According to PW91, LaNiCdSi in #65 (remark: doubtful: it includes the strain energy of another functional's geometry) has a formation energy of -0.50 eV/atom.
At the PET-OMat-S+D3(BJ) (machine-learned potential) level, HfZrSnS6 in P3m1 (+1.5% biaxial strain in the (0001) plane) shows a volume of 22.4 Å³/atom.
According to r2SCAN, 6H-RbNiF3 has a largest spin moment on one atom of 1.740 μB.
According to PBEsol, a nanosheet of SnZrF6 (-1% biaxial strain in its plane) has an electron affinity of 2.02 eV.
According to PET-OMat-S (machine-learned potential), RuCo6 in #63 has a formation energy of 0.32 eV/atom.
According to LDA, zinc-blende HgSe in #216 (-1.2% biaxial strain in the (001) plane) has a lowest optical phonon at the zone centre (negative if imaginary) of 136.8 cm⁻¹.
At the rVV10 level, YInP2 in #123 shows a formation energy of -0.74 eV/atom.
At the PBEsol level, In2GaAl2Sb5 in #8 shows an electron effective mass of 0.03 m_e.
According to PBE, La3AgSiS7 in #173 (-1.5% biaxial strain in the (0001) plane) has a strain normal to the (0001) plane of 1.346 %.
According to PBE+D3, Cu3AuBr4 in I4/mmm (remark: doubtful) has a density of states within about 0.2 eV of the Fermi level of 0.251 states/eV per atom.
According to PBE+D3(BJ), PbSiP2 in #160 (+0.8% biaxial strain in the (0001) plane) has an energy relative to the unstrained cell of 1.262 meV/atom and a mean in-plane stress, positive in tension of 0.980 GPa.
According to r2SCAN, GeInSb3Te7 in #156 has a density of states within about 0.4 eV of the Fermi level of 0.152 states/eV per atom.
At the SevenNet-l3i5 (machine-learned potential) level, Pb2RuO4 in #139 shows a formation energy of -0.95 eV/atom.
According to PBE, Cr7MoN8 in #8 (+1.5% biaxial strain in the (001) plane) (remark: doubtful) has a lattice constant a of 9.644 Å, a lattice constant b of 5.570 Å, a lattice constant c of 5.132 Å, a density of 6.892 g/cm³, a mean distance to the nearest neighbour of 1.987 Å and a shortest distance from Mo to its first shell of neighbours of 2.050 Å.
At the optB88-vdW level, ScSbSeTe2 in #160 shows a computed band gap of 0.39 eV.
According to PBE, ZrNbMo2N4 in #10 (+1.5% biaxial strain in the (001) plane, other dimensions held) has a density of states within about 0.2 eV of the Fermi level of 0.342 states/eV per atom.
At the PBEsol level, Bi3TiAl2O9 in #123 (at 4 GPa) shows a computed band gap of 0.00 eV.
At the PBEsol level, NiAgCu4Al2 in #160 shows a volume of 12.5 Å³/atom.
According to PBEsol, spinel ZnCr2O4 (+2.4% biaxial strain in the (001) plane) (remark: not the ground state) has a magnetic moment of 0.86 μB/atom.
According to LDA, fcc Ir in Fm-3m has a bulk modulus of 404 GPa. Experimentally, it has a bulk modulus of 355 GPa.
According to GFN1-xTB (tight binding), Al5As4Sb in #8 (remark: without LO-TO splitting) has a highest zone-center phonon of 368 cm-1.
According to r2SCAN, Pb2HfRuO6 in Fm-3m (+2.25% uniaxial strain along [110]) has a density of states within about 0.2 eV of the Fermi level of 0.272 states/eV per atom, a spin polarisation near the Fermi level of -100 % and a largest spin moment on one atom of 1.427 μB.
At the MACE-MPA-0 (machine-learned potential) level, Sr5OSe4 in I4/mmm shows an elastic constant C44 of 24.12 GPa.
According to rev-vdW-DF2, InFeNP in Pmm2 (+3% biaxial strain in the (001) plane) has a density of states within about 0.2 eV of the Fermi level of 0.628 states/eV per atom and a mean Fermi velocity of 3.350 10⁵ m/s.